[r2SCAN+rVV10] Ga3O3(PO4) [R3m]: single-particle level of the hole polaron measured from the VBM = 2.29 eV, self-trapped hole (STH) binding energy = 0.875 eV
[r2SCAN+rVV10] LaAs2P3 [P21/m]: computed min. direct gap = 0.70 eV
[r²SCAN] KMgP [P4/nmm]: G = 22 GPa, tensile modulus = 54 GPa
[r²SCAN] V5Se8 (20-1) surface [C2/m] (remark: on (20−1), next to V): activation barrier E_a for dissociative adsorption of N2(g) calculated with the r2SCAN functional = 3.17 eV, E_a(N2* dissociation, r2SCAN) = 4.08 eV, energy of the N2 dissociation transition state with the r2SCAN functional = 3.169 eV
[r2SCAN+rVV10] Ti2WIn [Fm-3m]: G = 54 GPa, tensile modulus = 147 GPa
[r²SCAN] GdGaO3 [Pnma], neutral O vacancy: change in net magnetic moment per vacancy = 0.00 Bohr magnetons
[G0W0 from HSE06] In2SnTe [I-42d], start: HSE06: lowest direct HSE06+G0W0 bandgap = 0.35 eV, minimum direct gap minus fundamental gap (G0W0 on HSE06) = 0.00 eV
[r²SCAN] Ba2Ir3O8 [C2/m]: bulk modulus = 121 GPa
[r2SCAN+rVV10] RbCu3S2 [P-3m1]: G = 12 GPa, tensile modulus = 31 GPa
[r2SCAN+D4] YAlC [Cmcm]: G = 77 GPa, tensile modulus = 187 GPa
[HSEsol] Bi24HfGeO40 [P23]: enthalpy of formation = -1.31 eV/atom
[RPBE] PtTl [P6/mmm] (remark: on (0001)): DFT-RPBE potential of zero charge (pzc) = -1.26 V, electrochemical double layer capacitance per unit area at the RPBE level = 19.5 μF/cm²
[r2SCAN+U+rVV10] Cs3Mo2Cl9 (0001) surface [P63/mmc]: surface energy γ = 0.18 J/m²
[HSE] Sr14Nb6O29 [P1]: computed min. direct gap = 5.14 eV, bandgap calculated with spin–orbit coupling (SOC) = 5.07 eV, mass per unit volume = 4.88 g/cm³, formation energy ΔE_cp relative to the most competing phases = 41 meV/atom
[HSE] gallium monoxide (GaO) [Imm2]: computed band gap E_g = 2.81 eV
[HSE] Na3GeTe3 [P21/c]: computed min. direct gap = 2.06 eV
[r2SCAN+rVV10] Pb4SnTe5 (10-17) surface [R-3m]: surface energy γ = 0.38 J/m²
[r²SCAN] zinc oxalate (ZnC2O4) [P21/c], (001) facet: ionization potential = 7.74 eV
[r²SCAN] Y15RuO16(O2)8 [Cm] (remark: the magnetic order is undecided): magnetic moment = 0.10 Bohr magnetons per atom
[r2SCAN+rVV10] Cu2MnTe3 [P21/m]: V/N = 23.4 Å³ per atom
[r2SCANh] CuGaSeS [I212121]: computed min. direct gap = 1.66 eV, bandgap calculated with spin–orbit coupling (SOC) = 1.64 eV, mass per unit volume = 5.04 g/cm³, formation energy ΔE_cp relative to the most competing phases = 8 meV/atom [observed: CuGaSeS (I-42d): band gap 2.08 eV (experimental value quoted from Samanta), optical gap 1.92 eV (temperature not clearly stated, probably 77 K, absorption)]
[HSE06 with spin-orbit coupling where it matters, at 300 K] AgAl3As2Te2 [Cmm2]: hole density-of-states effective mass (HSE06) = 0.60 m0
[the study of a defect in DD-RSH-CAM (with r2SCAN's lattice and size correction)] Sc2TiO5 [Cmc21], substitutional Al impurity at the Ti site: E_C − E_D (DD-RSH-CAM) = 4.36 eV, defect acceptor level above the VBM (DD-RSH-CAM) = 2.29 eV, depth of the deepest CTL from the closest band edge (DD-RSH-CAM functional) = 2.29 eV
[r²SCAN] Ba2Zn4Sn3Si (103) surface [P4mm] (remark: on the second side of (103), C next to Ba, H to Ba and Si): activation barrier E_a for dissociative adsorption of CH4(g) calculated with the r2SCAN functional = 1.433 eV, E_a(CH4* dissociation, r2SCAN) = 1.59 eV, energy of the CH4 dissociation transition state with the r2SCAN functional = 1.43 eV
[HSE] ordered InSb0.5P0.5 [I-42d]: hole Fermi surface complexity factor (HSE06) = 0.9, HSE06 hole effective mass along the lightest direction = 0.24 m0, largest principal hole effective mass (HSE06) = 0.45 m0, minimum same-k energy spacing between the topmost valence band and the next near the valence band maximum in HSE06 = 0.08 eV, assured hole Fermi surface complexity factor (HSE06) = 0.9, assured DOS mass m_d* for holes from HSE06 = 0.33 m0
[r2SCAN+rVV10] AgZn2AlTe4 [I-42m]: magnetic moment = 0.00 Bohr magnetons per atom
[r2SCANh] LuBiO4 [P4/nbm]: computed band gap E_g = 1.97 eV
[r²SCAN] ScMo [Pm-3m], (310) surface (remark: perhaps lowered by a distortion): surface energy γ = 1.06 J/m²
[r²SCAN] Ho2MgGe2 (110) surface [P4/mbm]: electron work function = 3.40 eV
[r²SCAN] Pd8Zn2P [C2/m]: G = 37 GPa, tensile modulus = 102 GPa
[r2SCAN+U] Li5Ni3Ti2O10 (-121) surface [P-1]: H adsorption energy at an anion site = -1.54 eV
[HSE06+D3] BiGaO3 [Pcca]: enthalpy of formation = -1.60 eV/atom